Calculated properties

Within rMS-RPBEl, MgNiY2 (space group #123) is found to have a cell volume per atom of 23.9 Å³ per atom.

Within DFT (LDA), NiCo2Si3P6 (space group #5) (+2.4% equibiaxial strain in (010)) is found to have a cell volume per atom of 16.3 Å³ per atom.

Within DFT-PBEsol, Ta2O5 (space group #65) (under an applied pressure of 4.5 GPa) is found to have a cell volume per atom of 13.6 Å³ per atom. In experiments on Ta2O5 (Pmmm) at ambient pressure, the volume is 12.73 Å³/atom (diffraction).

Within SevenNet-0 (machine-learned potential), TiWN (space group #12) is found to have a cell volume per atom of 12.2 Å³ per atom.

Within PET-MAD-S 1.6 (machine-learned potential), Cs2LiAlF6 (space group P-3m1) is found to have a cell volume per atom of 16.4 Å³ per atom.

TiCrSi3C5 (space group #156) was studied in OFR2, where its cell volume per atom equals 11.1 Å³ per atom.

PbSn5O8 (space group #2) was studied in rVV10, where its cell volume per atom equals 17.9 Å³ per atom.

SnGeSe4 (space group #12) (+1.5% equibiaxial strain in (100)) was studied in rVV10, where its cell volume per atom equals 25.3 Å³ per atom.

Within PET-MAD-S 1.6+D3(BJ) (machine-learned potential), HgNa2Rb2P2 (space group #166) is found to have a cell volume per atom of 32.3 Å³ per atom.

YAgSSe (space group R-3m) was studied in DFT (r2SCAN), where its cell volume per atom equals 23.3 Å³ per atom.

AgAuCl6 (space group #149) was studied in r2SCAN-L, where its cell volume per atom equals 23.5 Å³ per atom.

cubic Laves phase Co2Zr (+1.6% uniaxial strain parallel to [001]) was studied in EAM (force field), where its cell volume per atom equals 13.9 Å³ per atom. Measurements on unstrained Co2Zr (Fd-3m) find a volume of 13.89 Å³/atom (diffraction).

Within r2SCAN+D3(BJ), TaZrSeTe3 (space group #156) (-0.5% equibiaxial strain in (0001)) is found to have a cell volume per atom of 27.3 Å³ per atom.

Within SCAN+rVV10, TiS2 (space group #8) is found to have a cell volume per atom of 19.3 Å³ per atom. When TiS2 (C2/m) is measured, the volume is 39.12 Å³/atom (diffraction).

Within r2SCAN+rVV10, ZrPt6Si4 (space group P-6m2) is found to have a cell volume per atom of 15.1 Å³ per atom.

CsLi2Cl3 (space group Immm) was studied in DFT (r2SCAN), where its cell volume per atom equals 24.3 Å³ per atom.

MgCdSTe (space group R3m) was studied in revTPSS, where its cell volume per atom equals 28.9 Å³ per atom.

HgZn2LaSi (space group #42) was studied in r2SCAN+SOC, where its cell volume per atom equals 20.2 Å³ per atom.

PdRuHf2 (space group #225) was studied in DFT-PBEsol, where its cell volume per atom equals 17.0 Å³ per atom.

Within DFT-PBEsol, BSi2As (space group #122) is found to have a cell volume per atom of 16.1 Å³ per atom.

Within DFT (LDA), Hf2WS5Te (space group #156) is found to have a cell volume per atom of 19.9 Å³ per atom.

HgMg3O4 (space group #156) was studied in PBEsol+D3(BJ), where its cell volume per atom equals 12.9 Å³ per atom.

Zn4BeSe2Te3 (space group #8) (under an applied pressure of 2 GPa) was studied in DFT-PBEsol, where its cell volume per atom equals 23.6 Å³ per atom.

Within hybrid DFT (HSE06), VCsS3 (space group #20) is found to have a cell volume per atom of 26.9 Å³ per atom.